rev-vdW-DF2 predicts that α-cristobalite germanium dioxide (remark: without LO-TO splitting) has a highest zone-center phonon of 837 cm⁻¹. Experiment gives GeO2 (rutile-type, P42/mnm) a highest zone-centre phonon of 873 cm⁻¹ (300 K, micro-Raman spectroscopy).
PBEsol predicts that Ti5NbIr6 in No. 71 (remark: without LO-TO splitting) has a highest zone-center phonon of 323 cm⁻¹.
PET-OMat-S (machine-learned potential) gives Nb3Ir3Ge2Si in No. 189 (remark: without LO-TO splitting) a highest zone-center phonon of 385 cm⁻¹.
PET-MAD-S 1.6 (machine-learned potential) gives CsNa2PO4 in No. 121 (remark: without LO-TO splitting) a highest zone-center phonon of 966 cm⁻¹.
SevenNet-0+D3(BJ) (machine-learned potential) gives In4Al2P5As in No. 156 (remark: without LO-TO splitting) a highest zone-center phonon of 408 cm⁻¹.
PBEsol gives AuAlTe2 in I-42d (remark: without LO-TO splitting) a highest zone-center phonon of 308 cm⁻¹.
r2SCAN+D3(BJ) predicts that C3H6N8O in No. 14 (at 1 GPa) (remark: without LO-TO splitting) has a highest zone-center phonon of 3433 cm⁻¹.
PET-OMAD-S (machine-learned potential) gives HfRhPb in No. 62 (remark: without LO-TO splitting) a highest zone-center phonon of 176 cm⁻¹.
PBEsol predicts that Mg3GaSn4 in Pmmm (remark: without LO-TO splitting) has a highest zone-center phonon of 200 cm⁻¹.
PBEsol predicts that NaNbF3 in No. 74 (remark: without LO-TO splitting) has a highest zone-center phonon of 512 cm⁻¹.
PET-OMat-S (machine-learned potential) predicts that ScInGe in No. 63 (remark: without LO-TO splitting) has a highest zone-center phonon of 196 cm⁻¹.
PBEsol gives SnHgSe2 in No. 122 (remark: without LO-TO splitting) a highest zone-center phonon of 157 cm⁻¹.